Simulation summary

With r²SCAN+rVV10, we obtain for NbVO4H (P21, No. 4) a net spin moment of 0.0 μ_B/atom.

Measurements on CuAsS (Pnma) find a formation enthalpy of -64.3 kJ/mol (at 298 K, by electromotive force measurements). With GGA-PBE, we obtain for lautite (CuAsS) (Pnma, No. 62) a ΔH_f of -0.2 eV/atom.

Calculations on Mo3FeS4 (P-1, No. 2) with r²SCAN yield a mass density of 5.76 g/cm3, an energy relative to the most stable decomposition products of 23 meV/atom and a cohesive energy E_c of 4.88 eV/atom.

With r²SCAN, we obtain for Cs6NaSbTe (Imm2) a V/N of 68 Å^3/atom.

Calculations on Au2Mn (I4/mmm, No. 139) with r²SCAN yield a ΔH_f of -0.3 eV/atom.

Calculations on TiSrN2 (P4/nmm, No. 129) with HSE yield a net spin moment of 0.0 μ_B/atom.

With r²SCAN+U, we obtain for LiFeAsO4Cl (P21/m, No. 11) (element: Li) an average binding energy of the Li atoms of 5.32 eV/atom, a V_avg for 100% Li extraction of 5.32 V, a relative volume increase over the lattice with all lithium extracted of 8.9 %, a decomposition energy after full lithium extraction (negative if stable) of 183 meV/atom and an average voltage for full Li extraction of 5.32 V.

With r²SCAN+rVV10, we obtain for NH4CdCl3-type PbRbI3 a ΔH_f of -1.2 eV/atom.

With HSE, we obtain for MgCa2P2 (Cmc21, No. 36) a net spin moment of 0.0 μ_B/atom.

Calculations on hexagonal perovskite Ta4Ba5O15 with DD-r²SCANH with spin-orbit coupling yield a minimum direct energy gap less the fundamental gap with the dielectric-dependent hybrid DD-r²SCANH of 0.01 eV.

Calculations on Sn2Li9Si (P3m1, No. 156) with r²SCAN yield a mass density of 2.73 g/cm3, an energy relative to the most stable decomposition products of 28 meV/atom, a cohesive energy E_c of 2.47 eV/atom and a density of states at the Fermi level of 0.15 per eV per atom.

Calculations on Zn12Ag3IrRh8 (P4/mmm, No. 123) with r²SCAN yield a mass density of 10.68 g/cm3, an energy relative to the most stable decomposition products of 4 meV/atom, a cohesive energy E_c of 3.58 eV/atom and a density of states at the Fermi level of 0.24 per eV per atom.

Calculations on RbCsSe (P4/mmm, No. 123) with HSE yield a calculated VBM–CBM gap of 2.7 eV.

Calculations on MnPbF6 (R-3m, No. 166) with r²SCAN with spin-orbit coupling in second variation yield a r2SCAN orbital moment on the atom with the largest magnetic moment of -0.019 Bohr magnetons.

With r²SCAN, we obtain for Ga2ZnCo2 (C2/m, No. 12) a V/N of 14 Å^3/atom.

With GGA-PBE, we obtain for Gd6ZnAl (P4/mmm) a V/N of 29 Å^3/atom.

With r²SCAN+U, we obtain for ReNiBiO6 (P21, No. 4) a ΔH_f of -1.6 eV/atom.

With r²SCAN, we obtain for KTaWO6 (R3) a mass density of 5.65 g/cm3, an energy relative to the most stable decomposition products of 69 meV/atom and a cohesive energy E_c of 6.38 eV/atom.

In the lab, Cd3Cs2Te4 (Ibam) shows a band gap of 2.45 eV (single crystal, direct, undoped). Calculations on Cd3Cs2Te4 (P42/nnm, No. 134) with HSE yield a calculated minimum direct band gap of 2.06 eV.

Calculations on SrCN2 (I4/mcm, No. 140) with HSEsol yield a net spin moment of 0.0 μ_B/atom.

Calculations on RhGdSb (Pnma, No. 62) with r²SCAN yield an incompressibility of 116 GPa.

Calculations on LiMnO2 (P21/c) with GGA-PBEsol yield a calculated minimum direct band gap of 0.93 eV.

With GGA-PBE, we obtain for LiMgGe (P-62m) a net spin moment of 0.0 μ_B/atom.

Experiment gives MnCsF4 (P4/n) an ordered moment of 4 μB (for Mn, 2.2 K, neutron powder diffraction). With r²SCAN+U, we obtain for MnCsF4 (P4/n, No. 85) (remark: the magnetic order is undecided) a largest atomic magnetic moment of 3.29 Bohr magnetons and a spontaneous magnetization of 0.46 T.